triclinic Cu2 Hg1 S2 Se1 Si1 Te1 (P1, #1) | PET-OMAD-S (machine-learned potential) | Voigt–Reuss–Hill shear modulus 24.92 GPa | E_VRH 66.51 GPa | VRH Poisson's ratio 0.335 | longitudinal sound velocity vl (polycrystalline) 4.069 km s⁻¹ | transverse elastic wave velocity in the polycrystal 2.029 km s⁻¹ | elastic Debye temperature θD 243.8 K
monoclinic Cd3 Mg1 S3 Se2 Zn1 (Cm, #8), Cm site ordering, fraction of unlike pairs = 37% | hybrid DFT (HSE06) | average volume per atom 25.1 Å^3/atom
tetragonal Al4 As3 In1 P2 (I-4m2, #119) | optB86b-vdW (remark: doubtful) | electron effective mass 0.24 m0
NaLaTi2O6 (P4/mmm), on the lattice of NaLaSn2O6 | DFT (r2SCAN) (remark: doubtful) | hole effective mass mh* harmonically averaged over directions 1.544 m0
orthorhombic Cu3 W1 (Pmmn, #59), at the lattice parameters of WNi3 | HSE03 | density of states within about 0.4 eV of the Fermi energy 0.537 states/eV per atom
tetragonal Ir2 Si2 Zr1 (I4/mmm, #139) | SevenNet-l3i5 (machine-learned potential) | average volume per atom 15.7 Å^3/atom
tetragonal La1 Mn1 Pd1 Sb2 (P4/nmm, #129) | TASK | density of states within about 0.2 eV of the Fermi energy 0.279 states/eV per atom | spin polarization P close to the Fermi level 53.20 % | maximum spin magnetic moment on a single atom 4.017 μ_B
hexagonal Cu1 Ge1 Tm1 (P6_3mc, #186), ε_[11-20] = +2.4%, uniaxial | GAM | net spin moment 0.44 Bohr magnetons per atom
monoclinic Cd1 Mg2 Se4 Sn1 (C2/m, #12) | PET-OMat-S+D3(BJ) (machine-learned potential) | frequency of the lowest Γ-point optical mode (negative values denote imaginary frequencies) 62.43 1/cm
orthorhombic Ag2 Cu1 F4 (Cmce, #64), +1% (001) biaxial strain | mTASK | net spin moment 0.14 Bohr magnetons per atom
Cd3Zn2STe4 (Cm) | DFT (r2SCAN) | average volume per atom 30.3 Å^3/atom
triclinic Cd1 Hg1 S4 Zn2 (P1, #1) | PET-OMat-S (machine-learned potential) | transverse elastic wave velocity in the polycrystal 2.150 km s⁻¹ | elastic Debye temperature θD 251.4 K
antiperovskite Ba3SnO | MACE-MPA-0 (machine-learned potential) | average volume per atom 33.2 Å^3/atom; vs lab value: volume 32.34 Å³/atom (diffraction)
monoclinic Co1 Fe1 Ni10 Pd4 (C2/m, #12) | optB86b-vdW | net spin moment 0.72 Bohr magnetons per atom
HfZrGe2O8 (P-42m) | TASK | 50th-percentile optical transition energy 10.09 eV
Te2O3F2 (P-1), +2.4% uniaxial strain along [100] | r2SCAN+D3(BJ) | average volume per atom 14.3 Å^3/atom